## AlOCl in #59
PBE0 results
ΔEf: -2.51 eV per atom
measured: formation enthalpy = -794.8 kJ/mol (powder, 298 K, solution calorimetry)

## Ba5Nb4O15 in #164
HSE06 results
ΔEf: -3.02 eV per atom

## Cr5Si3 in I4/mcm
optB86b-vdW results
ΔEf: -0.28 eV per atom
measured: formation enthalpy = -0.2739 eV/atom (tetragonal)

## Cs2AgBiBr6 double perovskite
rVV10 results
ΔEf: -1.15 eV per atom

## C15 ZrZn2 in #227
revTPSS results
ΔEf: -0.34 eV per atom
measured: formation enthalpy = -148 kJ/mol (298 K)

## Nd4InSbS9 in #96
LAK results
ΔEf: -1.80 eV per atom

## Ruddlesden–Popper Sr3Ti2O7
PBE+D3 results
ΔEf: -3.19 eV per atom

## CsCl-type ScPd
B3LYP results
ΔEf: -1.06 eV per atom
measured: formation enthalpy = -179 kJ/mol